Calculated properties

Q: What does r²SCAN give for Mg3CdZn2O6 in P3m1, #156?
A: The volume is 12 Å^3/atom.

Task: estimate the PBE+D3(BJ) result for AsVSe4 in P-6m2, #187.
Answer: volume 21 Å^3/atom

Q: What does r²SCAN give for h-ScN in P63/mmc?
A: The volume is 13 Å^3/atom.
As measured, ScN (Fm-3m) has a volume of 11.39 Å³/atom (diffraction).

Task: estimate the PBEsol result for TiV4Mo in F-43m, #216 (-0.8% uniaxial strain along [001]).
Answer: volume 14 Å^3/atom

Task: estimate the PET-OMat-S (machine-learned potential) result for CuPt-ordered Ga0.5Al0.5As in R3m, #160 (at 0.5 GPa).
Answer: volume 23 Å^3/atom

Task: estimate the PBE result for cubic perovskite SrNbO3.
Answer: volume 13 Å^3/atom
In experiments on SrNbO3 (Pnma), the volume is 13.07 Å³/atom (diffraction).

Task: estimate the CHGNet 0.3.0 (machine-learned potential) result for molybdenum monocarbide in P6_3/mmc, #194 (at 10 GPa).
Answer: volume 10 Å^3/atom

Q: What does LDA give for FePdB2 in Pmc2_1, #26?
A: The volume is 9 Å^3/atom.

Q: What does PET-OMAD-S (machine-learned potential) give for Cu6AlGa in Pmm2 (at 5 GPa)?
A: The volume is 12 Å^3/atom.

Q: What does PBEsol+D3(BJ) give for B2 AgMg in Pm-3m, #221?
A: The volume is 17 Å^3/atom.
As measured, it has a volume of 18.16 Å³/atom (diffraction).

Q: What does PBEsol give for YScBN3 in Imm2?
A: The volume is 12 Å^3/atom.

Q: What does PET-OMAD-S (machine-learned potential) give for LuZn3PAs2 in P-6m2, #187?
A: The volume is 25 Å^3/atom.